Simulation summary

tetragonal Bi2O2Se in I4/mmm, No. 139, ε_biax = +1.5% in the (001) plane / PBEsol (remark: without LO-TO splitting) / highest optical phonon frequency at Γ: 415 cm⁻¹
hexagonal PtCu3 in P-6m2, No. 187 / PBE / density of states within about 0.2 eV of the Fermi energy: 0.360 states/eV per atom / Fermi velocity averaged over the Fermi surface: 8.225 10⁵ m/s
β-Sn in I41/amd / PBEsol (remark: without LO-TO splitting) / highest optical phonon frequency at Γ: 132 cm⁻¹; vs experiment: highest zone-centre phonon = 132.5 cm⁻¹ (β-Sn, Γ5 mode, neutron scattering)
tetragonal GeSi2 in I-4m2, No. 119 / GFN1-xTB (tight binding) / atomic volume: 23 A^3/atom
CsAu in Pm-3m, -3.6% uniaxial strain along [001] / PBE / computed bandgap energy: 0.8 eV; vs experiment: unstrained CsAu (CsCl type, Pm-3m): optical gap = 2.6 eV (298 K)
tetragonal ordered Ge0.75Si0.25 in P-4m2, No. 115 / PBEsol / lattice parameter a: 3.962 Å / length of lattice vector c: 5.602 Å / calculated density: 4.644 g/cm3 / mean nearest-neighbor separation: 2.417 Å
cassiterite (SnO2) / MACE-MPA-0 (machine-learned potential) / atomic volume: 13 A^3/atom; vs experiment: volume = 11.92 Å³/atom (diffraction)
zinc-blende ZnS in F-43m / PBE0 / computed bandgap energy: 4.2 eV; vs experiment: band gap = 3.6 eV (β, 0 K)
cubic ZnTe in F-43m, No. 216 / GW (G0W0@PBE) / computed bandgap energy: 2.3 eV; vs experiment: band gap = 2.28 eV (zincblende, 300 K)
orthorhombic Ta2MoCN2 in Amm2, No. 38 / PBEsol / ΔE_f: -0.9 eV atom⁻¹
trigonal SbAuPdSn in P3m1, No. 156 / PBEsol / C13: 74.47 GPa / C33: 184.8 GPa / C44: 33.90 GPa / Drude ħω_p (rms average over x, y and z): 6.454 eV / in-plane Drude plasma frequency: 6.876 eV / unscreened plasma frequency along c: 5.515 eV
half-Heusler ScAuSn in F-43m, No. 216, at p = 1.5 GPa / optB88-vdW / atomic volume: 23 A^3/atom; vs experiment: ScAuSn (F-43m) at ambient pressure: volume = 22.04 Å³/atom (diffraction)
beta-tin Si in I41/amd / r²SCAN / phonon resistivity ρ_ph perpendicular to c at room temperature: 6.901 μΩ·cm / 300 K lattice-scattering resistivity along c: 10.16 μΩ·cm / electron-phonon mass enhancement parameter λ: 0.865 / electron mean free path at room temperature: 9.953 nm
rock-salt SrO in Fm-3m, -0.5% biaxial strain in the (111) plane / PBEsol / electron effective mass: 0.50 m₀; vs experiment: unstrained SrO (Fm-3m): electron mass = 0.77 m_e (polaron, Hall mobility)
hcp Zn / r²SCAN / c-axis resistivity scaling figure of merit (ρ_0λ): 7.037 10⁻¹⁶ Ω m²
TaNbMo2 in Fm-3m / PBEsol / computed bandgap energy: 0.0 eV
InTe in Fm-3m, at 6 GPa / PBE / atomic volume: 28 A^3/atom; vs experiment: InTe (Fm-3m) at ambient pressure: volume = 29.22 Å³/atom (diffraction)
trigonal Ta2B in P-3m1, No. 164 / PET-OMat-S (machine-learned potential) / atomic volume: 15 A^3/atom; vs experiment: Ta2B (I4/mcm): volume = 13.56 Å³/atom (diffraction)
α-quartz SiO2 in P3121, -1.5% biaxial strain in the (0001) plane / PBE / computed bandgap energy: 5.9 eV; vs experiment: unstrained SiO2 (quartz, P3121): band gap = 9.0 eV (approximate)
hexagonal Zr2RuB in P6_3/mmc, No. 194 / PET-MAD-S 1.6 (machine-learned potential) / lowest zone-center optical phonon frequency (negative if imaginary): 67.77 cm⁻¹
L12 TiRh3 / PBE / density of states within about 0.2 eV of the Fermi energy: 0.863 states/eV per atom / Fermi velocity averaged over the Fermi surface: 4.232 10⁵ m/s
hexagonal Li3As in P6_3/mmc, No. 194, in the unit cell of Li3P / TASK / directionally averaged hole effective mass (harmonic mean): 0.635 m₀
trigonal GaAl2N3 in P-3m1, No. 164 / PBEsol / lattice parameter a: 2.903 Å / length of lattice vector c: 7.116 Å / calculated density: 5.296 g/cm3 / mean nearest-neighbor separation: 2.042 Å
trigonal CaSn2Sb2 in P-3m1, No. 164 / PBEsol / atomic volume: 31 A^3/atom